Simulation summary

formula; symmetry; system; lab value; method; remark; result
ordered Sr0.5Ca0.5Pt5; P6/mmm, no. 191; -; -; DFT (PBE); -; electronic density of states near the Fermi level (within about 0.4 eV) 0.711 states/eV per atom
TiNiGe3; Cmmm, no. 65; -; -; DFT (PBE); -; ΔE_f -0.2 eV atom⁻¹
HfTi2Nb2N5; R3m, no. 160; +2% [0001] uniaxial strain; -; DFT (PBE); -; "lattice constant a 3.072 Å; c-axis length 38.88 Å; density 8.309 g/cm3; average distance from each atom to its closest neighbor 2.187 Å; shortest center-to-vertex distance in the Nb coordination polyhedron 2.214 Å; longest Nb–X distance (X = first-shell neighbor) 2.235 Å"
RuNi2Ge6; P-3m1, no. 164; -; -; DFT (PBEsol); -; "density 7.695 g/cm3; average distance from each atom to its closest neighbor 2.462 Å; lattice constant a 4.058 Å; c-axis length 9.898 Å; mean first-shell distance ⟨R⟩ for the Ge site 2.677 Å"
Rb2KTaO8; I-42m, no. 121; -; -; r2SCAN meta-GGA; doubtful; hole eff. mass (directional harmonic avg.) 4.296 mₑ
Ba2ZnTeO6; Fm-3m; -2% biaxial strain in the (001) plane; -; DFT (PBEsol); doubtful; hole eff. mass (directional harmonic avg.) 1.096 mₑ
La2ScAlO6; R-3, no. 148; -; -; DFT (PBEsol); doubtful; conduction-band effective mass 2.36 mₑ
Sn2Ge2SSe3; Pm; -; -; DFT-LDA; -; mean atomic volume 23 Å³ per atom
K2SnGeCl6; Pm; -; -; PET-MAD-S 1.6 (machine-learned potential); -; ΔE_f -1.6 eV atom⁻¹
KHg2; Imma; -; volume 30.55 Å³/atom (diffraction); PET-MAD-S 1.6 (machine-learned potential); -; mean atomic volume 32 Å³ per atom
ordered Hf0.25Zr0.25Ti0.5S2; P2/m, no. 10; -; -; r²SCAN+D3(BJ); -; theoretical E_g^dir 0.555 eV
In2GaP3; I-4m2, no. 119; biaxial ε_∥ = -3%, (001) plane; -; PBEsol+D3; -; theoretical E_gap 0.9 eV